low-temperature monoclinic BiBaO3 (P2_1/c) was studied in DFT-r2SCAN, where its cell volume per atom equals 16.6 Å³ per atom. Experiment gives BiBaO3 (P21/c) a volume of 16.36 Å³/atom (diffraction).
Bi2Te3 (C2/m) (at 0.5 GPa) was studied in GFN1-xTB (tight binding), where its cell volume per atom equals 27.4 Å³ per atom. As measured, Bi2Te3 (R-3m) at ambient pressure has a volume of 33.87 Å³/atom (diffraction).